Calculated properties

Crystal  Symmetry  Case  Theory  Remark  Result  measured
AlSc3N4  I4/mmm  silicon atom occupying an aluminum lattice site, 1 in every 4 substituted  DFT (PBEsol)  -  substitutional energy 1.51 eV  -
Au3K3Sb2  R-3m  -  r²SCAN+D3(BJ)  -  volume per atom 29.5 Å³ per atom  volume = 29.83 Å³/atom (diffraction)
Al3PAs2  P3m1  -  PBE+D3  -  theoretical largest eigenvalue gap in the neighborhood of the Fermi level 1.370 eV; theoretical E_LUMO − E_HOMO 1.370 eV  -
Ge-III  -  neutral vacancy (site 2 of 2), supercell size: 24 atoms, reference: pure elements  DFT-LDA  doubtful: it includes the strain energy of another functional's geometry  formation energy 2.12 eV  -
NiAl3  P21/m  (010) surface, 8.6 Å film  DFT (PBE)  doubtful: it includes the strain energy of another functional's geometry  E_surf 1.24 J m-2  -
PdSb2  Pa-3  (001) surface plane, 12.9 Å thick film  rev-vdW-DF2  -  DOS within ~0.2 eV of EF 0.298 states/eV per atom  -
Ti2Rh  I4/mcm  Ag substituting for Rh, 25% Ag  TPSS  -  DOS within ~0.4 eV of EF 1.543 states/eV per atom  -
Sn2SSe3  Pc  sheet, 1 layer  rev-vdW-DF2  doubtful  valence band maximum below the vacuum level 6.21 eV  -